{"compound": "IrCoGe4(101) surface", "space_group": "P4/mmm", "system": "6.6 Å thick film", "method": "HSE", "theoretical bandgap energy [eV]": 0.00}
{"compound": "CsBeCl3(110) surface", "space_group": "C2/m", "system": "14.0 Å thick film", "method": "PET-OMat-S (machine-learned potential)", "surface energy [J/m^2]": 0.09}
{"compound": "Cu2ZnSnS4", "space_group": "I-42m", "method": "HSE", "cell volume per atom [Å3/atom]": 20.2, "lab value": "Cu2ZnSnS4 (I-4): volume = 20.02 Å³/atom (293 K, diffraction)"}
{"compound": "Sr5Al6", "space_group": "P-6m2", "system": "neutral Sr vacancy (14-fold site), 33-atom cell", "method": "r²SCAN+SOC", "D(E) averaged from about 0.4 eV below to about 0.4 eV above EF [states/eV per atom]": 0.603}
{"compound": "tetradymite-type Bi2Te2Se", "system": "substitutional Re on the Bi site (ReBi), 1/14 substitution", "method": "r²SCAN0", "net μ_spin per cell [μB]": 2}
{"compound": "Na2CdSnS4", "space_group": "I-4", "system": "substitutional Li on the Na site (LiNa) (site 2 of 2), 1/8 substitution", "method": "r²SCAN0", "theoretical largest eigenvalue gap in the neighborhood of the Fermi level [eV]": 4.070, "theoretical energy gap between occupied and unoccupied states [eV]": 4.070}
{"compound": "Ni6In2N", "space_group": "Fm-3m", "system": "(111) surface, 17.3 Å film", "method": "r²SCAN+rVV10", "E_vac − EF [eV]": 4.92}
{"compound": "Mg2RuH4", "space_group": "Cmcm", "system": "substitutional Fe on the Ru site (FeRu), 1/8 substitution", "method": "HLE16", "theoretical largest eigenvalue gap in the neighborhood of the Fermi level [eV]": 0.735, "theoretical energy gap between occupied and unoccupied states [eV]": 0.735}
{"compound": "CrPd5P", "space_group": "P4/mmm", "system": "substitutional C on the P site (CP), 1/4 substitution", "method": "TASK", "D(E) averaged from about 0.4 eV below to about 0.4 eV above EF [states/eV per atom]": 0.584, "spin polarization near EF [%]": 60.44, "net μ_spin per cell [μB]": 14.73, "largest local magnetic moment (spin contribution) [μB]": 3.788}
{"compound": "V6RhGa", "space_group": "Pm-3", "system": "neutral Ga vacancy defect (Va_Ga), 32-atom simulation cell", "method": "GGA-PBEsol", "D(E) averaged from about 0.4 eV below to about 0.4 eV above EF [states/eV per atom]": 1.127}
{"compound": "TiTaNbRh", "space_group": "P4mm", "system": "substitutional Au on the Rh site (AuRh), 25% Au doping", "method": "LDA", "D(E) averaged from about 0.4 eV below to about 0.4 eV above EF [states/eV per atom]": 0.867}
{"compound": "InMnI3(001) surface", "space_group": "C2/m", "system": "10.6 Å thick film", "method": "HSE12", "remark": "not the ground state", "net magnetic moment μ [μ_B/atom]": 1.00}
{"compound": "Cs2Ga2As2O", "system": "slab cut parallel to the (110) plane, approximately 8 Å thick, indexed in the ordered unit cell, with K on the outermost Cs sites", "method": "HISS", "valence band maximum below the vacuum level [eV]": 3.99}
{"compound": "CaSnO3", "space_group": "Cmcm", "method": "B3LYP", "GH [GPa]": 68.80, "VRH-averaged elastic modulus E [GPa]": 176.8, "νH": 0.285, "longitudinal sound speed in the polycrystalline material [km s⁻¹]": 6.457, "aggregate shear-wave velocity VS [km s⁻¹]": 3.541, "elastic Debye temperature θD [K]": 506.2, "lab value": "CaSnO3 (Pnma): shear modulus = 88 GPa (powder, ultrasonic interferometry); CaSnO3 (orthorhombic, Pnma): longitudinal speed of sound = 6.97 km/s (polycrystal); CaSnO3 (perovskite structure, Pnma): transverse speed of sound = 3.87 km/s (polycrystal)"}
{"compound": "Pt3NiCuAl3", "space_group": "R3", "system": "substitutional Li on the Ni site (LiNi), 1/4 substitution", "method": "LDA", "D(E) averaged from about 0.4 eV below to about 0.4 eV above EF [states/eV per atom]": 0.412}
{"compound": "MgHg2Hf3Ti3Ag3", "space_group": "Cmm2", "method": "GGA-PBEsol", "cell volume per atom [Å3/atom]": 18.6}
{"compound": "MgLa2(001) surface", "space_group": "Cmcm", "system": "8.6 Å thick film", "method": "HSE", "remark": "doubtful: the cells may differ in a second way, such as a distortion that only some of them made, so their differences needn't come from the stated change", "D(E) averaged from about 0.2 eV below to about 0.2 eV above EF [states/eV per atom]": 1.264}
{"compound": "tetragonal BaWO4", "system": "substitutional Ru on the W site (RuW), 1/8 substitution", "method": "GGA-PBEsol", "remark": "doubtful: two programs disagree under PBEsol", "substitution energy E_sub [eV]": 6.33}
{"compound": "Na2YInI6", "space_group": "R3", "system": "substitutional Cd on the Na site (CdNa) (site 2 of 2), 1/6 substitution", "method": "r²SCAN+rVV10", "net μ_spin per cell [μB]": 1, "largest local magnetic moment (spin contribution) [μB]": 0.492}
{"compound": "LuNbO4", "space_group": "C2/m", "method": "HSE", "theoretical bandgap energy [eV]": 4.98}
{"compound": "InGaTe3", "space_group": "Cmc21", "method": "r²SCAN", "median optical transition energy [eV]": 3.585}
{"compound": "TiCu3", "space_group": "P63/mmc", "system": "Zn substituting for Cu, 1 in 18", "method": "HISS", "D(E) averaged from about 0.4 eV below to about 0.4 eV above EF [states/eV per atom]": 0.561}
{"compound": "LaVO3", "space_group": "R-3c", "system": "neutral vanadium on the La site, 30-atom simulation cell", "method": "r²SCAN-L", "remark": "not the ground state", "D(E) averaged from about 0.4 eV below to about 0.4 eV above EF [states/eV per atom]": 0.472, "spin polarization near EF [%]": 99.75, "net μ_spin per cell [μB]": 14, "largest local magnetic moment (spin contribution) [μB]": 2.304}
{"compound": "Ba3Hg10In", "space_group": "C2/m", "system": "substitutional Sn on the Hg site (SnHg) (10-fold site), 1/20 substitution", "method": "r²SCAN", "substitution energy E_sub [eV]": 0.04}
{"compound": "In2Al5As5Sb2", "space_group": "Cm", "system": "neutral Sb vacancy defect (VSb) (site 2 of 2), 42-atom simulation cell", "method": "TM", "remark": "doubtful", "theoretical largest eigenvalue gap in the neighborhood of the Fermi level [eV]": 0.294}
{"compound": "Sc2In2GaN5(010) surface", "space_group": "Immm", "system": "6.8 Å thick film", "method": "r²SCAN", "valence band maximum below the vacuum level [eV]": 4.24}
{"compound": "WRuB4", "space_group": "P-6m2", "method": "TM", "remark": "doubtful: it includes the strain energy of another functional's geometry", "formation enthalpy [eV/atom]": -0.33}
{"compound": "NiFe", "system": "(110) film, about 10 Å thick ({110} on the underlying cubic axes), with Mn for the outermost Fe", "method": "GGA-PBEsol", "D(E) averaged from about 0.2 eV below to about 0.2 eV above EF [states/eV per atom]": 0.921, "spin polarization near EF [%]": -61.05, "largest local magnetic moment (spin contribution) [μB]": 3.765}
{"compound": "SrAl2Te4", "space_group": "P4/nbm", "system": "substitutional Pb on the Al site (PbAl) (site 2 of 2), 1/8 substitution", "method": "PET-OMat-S+D3(BJ) (machine-learned potential)", "substitution energy E_sub [eV]": 1.29}
{"compound": "PdAuAg(100) surface", "space_group": "C2", "system": "4.6 Å thick film", "method": "GGA-PBEsol", "D(E) averaged from about 0.2 eV below to about 0.2 eV above EF [states/eV per atom]": 0.472}
{"compound": "Ag2GaS3", "space_group": "Cc", "method": "HSE", "remark": "doubtful: it includes the strain energy of another functional's geometry", "formation enthalpy [eV/atom]": -0.33}
{"compound": "ZrIr2Zn(110) surface", "space_group": "Fm-3m", "system": "6.6 Å thick film", "method": "r²SCAN", "mean NN distance [Å]": 2.650, "slab thickness d between the centres of the outermost atoms [Å]": 4.910, "separation of the closest pair of atoms [Å]": 2.579}